Ag3CuS2 (I41/a, tetragonal) ((001) plane strained biaxially by +0.8%) was studied in PBEsol, where its calculated VBM–CBM gap equals 1.00 eV. Experimentally, unstrained Ag3CuS2 (room-temperature tetragonal, I41/amd) has a band gap of 1.05 eV (powder, 300 K, diffuse reflectance).
Within HSE06, Mg3MnO4 (Cmmm, orthorhombic) is found to have a calculated VBM–CBM gap of 3.87 eV.
In3GaN4 (I-42m) was studied in PBEsol, where its average volume per atom equals 14.4 Å³ per atom.
Within HSE06, rock-salt HfN (Fm-3m) is found to have an average volume per atom of 11.6 Å³ per atom. In experiments on HfN (Fm-3m), the volume is 11.53 Å³/atom (diffraction).
CoAg6Cu5 (Immm, orthorhombic) was studied in r²SCAN, where its mass density equals 9.788 g cm⁻³, its mean NN distance equals 2.699 Å, its a equals 3.951 Å, its unit-cell parameter b equals 7.425 Å, its unit cell dimension c equals 11.84 Å and its average distance from the Ag site to its 12 nearest neighbors equals 2.738 Å.
Within PET-OMat-S (machine-learned potential), B2 CoGa ((111) plane strained biaxially by -1.5%) is found to have an average volume per atom of 11.8 Å³ per atom. When unstrained CoGa (Pm-3m) is measured, the volume is 11.98 Å³/atom (diffraction).
Within PBEsol, Sc3GaAl2N6 (Cm, monoclinic) (+0.8% axial strain in the [001] direction) is found to have an average volume per atom of 12.1 Å³ per atom.
Within B3LYP, Mg2SnCdSe4 (C2/m) (+0.75% biaxial strain in the (010) plane) is found to have a calculated lowest direct bandgap of 2.537 eV.
Al5Sb3Te3 (Pmm2, orthorhombic) was studied in TASK, where its hole eff. mass (directional harmonic avg.) equals 0.864 mₑ.
Within PBEsol+D3(BJ), CH6BF4N3 (R3m, rhombohedral) (at a pressure of 3 GPa) is found to have a hole eff. mass (directional harmonic avg.) of 2.671 mₑ.
Within r²SCAN, Sr5PbSe6 (P-31m, trigonal) is found to have an elastic constant C13 of 24.28 GPa, an elastic constant C33 of 96.78 GPa, an elastic constant C44 of 29.59 GPa, a Poisson's ratio ν_H in the Hill approximation of 0.253, a longitudinal wave speed c_L in a polycrystal of 4.015 km s⁻¹ and a transverse sound velocity v_t of the polycrystalline aggregate of 2.310 km s⁻¹.
Within HSE06, V11Mo (Immm, orthorhombic) (uniaxially strained by +1.5% along [010], zero transverse strain) is found to have a calculated VBM–CBM gap of 0.00 eV.
ordered Sc4.5Al1.5N (P-3m1, trigonal) (under biaxial strain of +3% in the (0001) plane, other dimensions fixed) was studied in MACE-MPA-0 (machine-learned potential), where its E(ε) − E(0) equals 20.79 meV atom⁻¹ and its average in-plane normal stress (+ tensile, − compressive) equals 5.576 GPa.
SrAuAs (P-6m2) (+1.2% biaxial strain in the (0001) plane) was studied in TM, where its average volume per atom equals 24.8 Å³ per atom.
CoCu4Al7 (Cmm2, orthorhombic) (at a pressure of 8 GPa) was studied in EAM (force field), where its average volume per atom equals 14.1 Å³ per atom.
Within PBEsol, MnCoC2 (Pm) is found to have a magnetic moment per atom of 0.57 μB/atom.